Crystal  Space group  Case  Method  Result  experiment
MgAu2HfO4  C2/c, #15  -  r2SCAN meta-GGA  total magnetic moment per atom 0.00 Bohr magnetons per atom  -
CaGa3Si  I4mm, #107  hydrogen in an interstitial position  r2SCAN meta-GGA  ΔM_tot of the cell on adding one H atom 0.00 Bohr magnetons  -
ScHf  P-6m2  (11-22) surface  r2SCAN meta-GGA  vacuum work function 3.36 eV  -
ScIn3P4 (10-10)  P63mc, #186  -  r2SCAN+rVV10  ionisation energy 5.89 eV  -
Y3Ag2Al7 (11-26)  R-3m, #166  -  r2SCAN meta-GGA  vacuum work function 3.84 eV  -
CsK2SnBS5  C2/c, #15  -  r2SCAN+rVV10  volume per atom 28.0 Å3/atom  -
Li12HgCd5S12  Cmm2, #35  -  the study of doping limits (r2SCAN+rVV10, against HSE06's band edges)  E_pin(p-type) − E_VBM 1.12 eV; n-type Fermi-level limit below EC 1.14 eV; minimum of the electron and hole doping limits 1.12 eV  -
Co2GeSi (101)  P21, #4  no spin  r2SCAN meta-GGA  specific surface energy 1.65 J m-2  -
NiSnO3  Pna21, #33  -  HSE06 hybrid DFT  formation enthalpy -1.55 eV per atom  -
Ga2GeO5  Pnnm, #58  -  r2SCAN meta-GGA  mean specific surface energy of the Wulff polyhedron 0.77 J m-2; Wulff area ratio A_{hkl}/A_total for the dominant form 68 %; flatness of the minimum-surface-energy crystal shape 1.14; equilibrium crystal shape (ECS) elongation 1.52; equilibrium crystal shape (ECS) sphericity Ψ 0.83; formation energy of a 5 nm nanoparticle -1.888 eV per atom  -
Ag2MoO4  Fddd, #70  -  HSE06 hybrid DFT  calculated energy gap 3.00 eV  Ag2MoO4 (Fd-3m): optical gap = 3.38 eV (the highest of five samples, the lowest being 3.30 eV, at an unstated temperature, by diffuse reflectance, on a powder)
Co2MnGe (010)  Cmcm, #63  -  BEEF-vdW, on RPBE's structures  BEEF-vdW hydrogen adsorption energy E_ads -0.66 eV; BEEF-vdW nitrogen adsorption energy E_ads -0.97 eV; BEEF-vdW adsorption energy difference (H minus N) 0.31 eV  -
EuRhAsF  P4/nmm, #129  -  r2SCAN meta-GGA  total magnetic moment per atom 0.00 Bohr magnetons per atom  -
CaSc7V7O28(SO4)  Fmm2  -  HSE06 hybrid DFT  calculated energy gap 4.41 eV  -
BaPdIn2  Cmcm  -  r2SCAN meta-GGA  total magnetic moment per atom 0.00 Bohr magnetons per atom  -
Lu2NiAl (110)  Fm-3m, #225  -  r2SCAN meta-GGA  specific surface energy 1.22 J m-2  -
Mn2Pd5In  Pbam, #55  -  r2SCAN meta-GGA  total magnetic moment per atom 1.17 Bohr magnetons per atom  -
YHf4N6 (130)  Cmcm, #63  -  r2SCAN meta-GGA  vacuum work function 1.99 eV  -
TlPb3HfNb3O13  R3  -  r2SCAN meta-GGA  calculated energy gap 2.29 eV  -
Tl2Al(BO3)3  C2/c  -  r2SCAN+rVV10, averaged at 300 K  direction-averaged hole mass 3.12 m0  -
PaCoC  P42/mmc, #131  -  r2SCAN meta-GGA  formation enthalpy -0.24 eV per atom  -
BiSeI  P-3m1, #164  -  rev-vdW-DF2  formation enthalpy -0.43 eV per atom  BiSeI (Pnma): formation enthalpy = -103 kJ/mol, or -0.355 eV per atom (at 298 K, by electromotive force measurements)
Ti4CuO2 (10-10)  P63/mmc, #194  -  r2SCAN meta-GGA  vacuum work function 3.63 eV  -
Ti(PO3NH3)(PO4)  P3  -  r2SCAN+D4  formation enthalpy -2.07 eV per atom  -